When GaS (3-layer polytype, R-3m) is measured, the band gap is 2.55 eV (film, room-temperature photoluminescence). Within GW (G₀W₀@HSE06), GaS [R-3m] is found to have a calculated smallest direct gap of 3.200 eV. Within MACE-MPA-0 (machine-learned potential), Ba3Ca3Sr2Ta4O18 [P-6] is found to have a formation energy of -3.1 eV per atom.